[PBEsol] manganese monosulfide (R-3m, No. 166), +3% biaxial strain parallel to (10-10), zero out-of-plane strain: highest spin moment of any atom = 4.126 μB, E(ε) − E(0) = 16.01 meV per atom, mean in-plane normal stress in the tension-positive convention = 5.250 GPa; vs lab value: unstrained MnS (α, Fm-3m): ordered moment 5 μB (for Mn, 4.2 K)
[PBEsol] FeAgF4 (Cmmm, No. 65), uniaxial [100] strain of -1%: highest spin moment of any atom = 3.959 μB, E(ε) − E(0) = 0.631 meV per atom, uniaxial normal stress (compression negative) = -1.105 GPa
[HSE06] sodium chromium oxide (C2/m, No. 12), fixed CuCrO2 cell: highest spin moment of any atom = 2.801 μB
[PBE] ReAg2Cl6 (R-3): highest spin moment of any atom = 1.732 μB
[optB88-vdW] alpha-iron(III) phosphate (remark: not the ground state): highest spin moment of any atom = 3.979 μB; vs lab value: FePO4 (Pnma): ordered moment 4.15 μB (for Fe, at 2 K, by neutron diffraction, on a powder)
[PBE] CoMgO2 (P3m1, No. 156) (remark: not the ground state): highest spin moment of any atom = 2.547 μB
[r2SCAN] Fe8Zn3NiO16 (Pmm2, No. 25): highest spin moment of any atom = 4.110 μB
[PBE+D3(BJ)] MoReTi2S8 (P3m1, No. 156), +2.25% shear deformation between [11-20] and [1-100]: highest spin moment of any atom = 0.311 μB, E(ε) − E(0) = 1.105 meV per atom, shear stress σ_s = 0.960 GPa
[PBEsol] hexagonal gadolinium(III) oxide: highest spin moment of any atom = 7.008 μB
[r2SCAN] Nb6VTi2O21 (Cm, No. 8): highest spin moment of any atom = 1.010 μB
[PBE+U] Al7FeBi4O18 (P2, No. 3): highest spin moment of any atom = 4.300 μB
[r2SCAN] NiNa2F4 (Pbam, No. 55): highest spin moment of any atom = 1.760 μB
[HSE06] SrFeCO2 (P4/mmm), spins alternating (001) planes: highest spin moment of any atom = 2.448 μB
[r2SCAN] Sr2V4O9F2 (C2/m): highest spin moment of any atom = 0.980 μB
[r2SCAN] Mn2NaO3 (R-3m, No. 166): highest spin moment of any atom = 4.390 μB
[HSEsol] V3MoSe8 (C2/m, No. 12): highest spin moment of any atom = 1.806 μB
[rSCAN] vanadium(IV) selenide, freestanding sheet, biaxially strained in plane by +1%: highest spin moment of any atom = 1.103 μB, E(ε) − E(0) = 2.044 meV per atom, mean in-plane 2D stress (positive = tensile) = 1.149 N/m
[r2SCAN] PdMnO3 (Pmma): highest spin moment of any atom = 4.290 μB
[vdW-DF-cx] NiNaTlF4 (I4mm, No. 107): highest spin moment of any atom = 1.672 μB
[PBE+U] Co2Bi2Rb2O7 (C2/m, No. 12): highest spin moment of any atom = 2.940 μB
[PBE] Ni4ZnO5 (Immm), +3% biaxial strain in the (001) plane, other dimensions held: highest spin moment of any atom = 1.587 μB, E(ε) − E(0) = 18.92 meV per atom, mean in-plane normal stress in the tension-positive convention = 10.46 GPa
[HSEsol] Cu2Br3 (R-3c, No. 167): highest spin moment of any atom = 0.262 μB
[PBE] Sr2CuWO6 (I4/m): highest spin moment of any atom = 0.584 μB; vs lab value: ordered moment 0.57 μB (for Cu, 3 K, high-flux neutron powder diffraction)
[PBE+U] mercury ferrite (I41/amd, No. 141): highest spin moment of any atom = 4.280 μB